Within r²SCAN+rVV10, CsCl-type thallium(I) bromide [Pm3̄m] is found to have a V/N of 30.7 Å³ per atom. In experiments on it, the volume is 31.52 Å³/atom (diffraction).

Cd₂KIO₆ [R3] was studied in DFT (r2SCAN), where its calculated minimum direct energy gap equals 1.89 eV and its calculated energy gap including spin-orbit interaction equals 1.84 eV.

Within r²SCAN+rVV10 shifted to the HSE06 gap, C₃H₄AgN₃ [Pna2₁] is found to have a refractive index along the a axis at 589 nm of 1.88, a n (E ∥ b, λ = 589 nm) of 1.90 and a nc(589 nm) of 1.69.

ZrHf₂Si [Cmcm] was studied in DFT (r2SCAN), where its 5d orbital population per Hf atom (occupied states) equals 3.0, its centroid of the occupied Hf 5d PDOS (EF = 0) equals -1.59 eV, its 4d orbital population per Zr atom (occupied states) equals 3.1, its centroid of the occupied Zr 4d PDOS (EF = 0) equals -1.37 eV, its 3p orbital population per Si atom (occupied states) equals 3.1 and its centroid of the occupied Si 3p PDOS (EF = 0) equals -2.79 eV.

Bi₂CaBa₂ [Cmc2₁] was studied in r²SCAN+rVV10, where its calculated minimum direct energy gap equals 1.21 eV and its calculated energy gap including spin-orbit interaction equals 0.80 eV.

Ag₃BaTe₃ [P6₃/m] was studied in r²SCAN+rVV10, where its mean Bader basin volume V_Bader of Ag equals 21.7 Å³, its mean Bader basin volume V_Bader of Ba equals 27.2 Å³ and its mean Bader basin volume V_Bader of Te equals 39.3 Å³.

Within r²SCAN+rVV10, InOBr (indium oxybromide) [Pmmn] is found to have an elastic stiffness C44 of 9.8 GPa, an elastic stiffness C55 of 13.9 GPa and an elastic stiffness C66 of 44.5 GPa.

Within DFT (r2SCAN), BiIn₅Mg₆ [Immm] is found to have an ε1 at 633 nm of -24 and an imaginary part of the dielectric function at 633 nm of 21.

Within DFT (r2SCAN), RuTa₃ [P4/mmm] (remark: metallic, and in good metals electrons carry most of the heat) is found to have an electronic part of the thermal conductivity at 300 K derived from the electrical resistivity via the W–F law of 90 W m⁻¹ K⁻¹, a B/G ratio of 2.33, a speed of sound (longitudinal) of 4.88 km s⁻¹, a shear-wave speed cs of 2.55 km s⁻¹, a Debye velocity of 2.85 km s⁻¹, a characteristic Debye temperature Θ of 331 K and an amorphous limit of the lattice thermal conductivity of 0.85 W m⁻¹ K⁻¹.

AuSnTe [P213] was studied in r²SCAN+rVV10, where its CIELAB lightness L* equals 80, its CIELAB a* (+ red, − green) equals -1, its CIE b* equals 0.00 and its CIELAB chroma equals 1.

Within DFT (r2SCAN), Al₅PdRu₄ [P4/mmm] is found to have a ρλ product along the least favorable axis of 19.7 ×10⁻¹⁶ Ω m².

Within r²SCAN+rVV10, Ag₂SrTeSe₄ [Imma] is found to have an Ag 4d projected DOS at the Fermi level (states/eV per Ag atom) of 0.12, a Sr 4d projected DOS at the Fermi level (states/eV per Sr atom) of 0.032, a Te 5s projected DOS at the Fermi level (states/eV per Te atom) of 0.006, a Te 5p projected DOS at the Fermi level (states/eV per Te atom) of 0.25 and a Se 4p projected DOS at the Fermi level (states/eV per Se atom) of 0.23.

Within r²SCAN+rVV10, C₁₄H₁₀F₂N₂ [P2₁/c] is found to have a B/G ratio of 2.34, a speed of sound (longitudinal) of 3.71 km s⁻¹, a shear-wave speed cs of 1.94 km s⁻¹, a Debye velocity of 2.17 km s⁻¹, a characteristic Debye temperature Θ of 304 K and an amorphous limit of the lattice thermal conductivity of 0.94 W m⁻¹ K⁻¹.

Within r²SCAN+rVV10, SrBi2Cu2O4Te2 [I4/mmm] is found to have a magnitude of CQ(Bi) of 268 MHz, a highest ν_NQR(Bi) of 44.7 MHz, a Cu-site Vzz of 1.26 ×10²¹ V/m², a Cu quadrupolar asymmetry parameter ηQ of 0.00, a magnitude of CQ(Cu) of 6.73 MHz and a highest ν_NQR(Cu) of 3.36 MHz.

Within r²SCAN+rVV10, C₈H₁₅NO₂ [P1̄] is found to have a V/N of 7.3 Å³ per atom.

NpBaK₂F₈ [I4̄m2] was studied in r²SCAN+U, where its mean Bader basin volume V_Bader of K equals 18.7 Å³, its mean Bader basin volume V_Bader of Ba equals 24.2 Å³, its mean Bader basin volume V_Bader of Np equals 15.8 Å³ and its mean Bader basin volume V_Bader of F equals 15.7 Å³.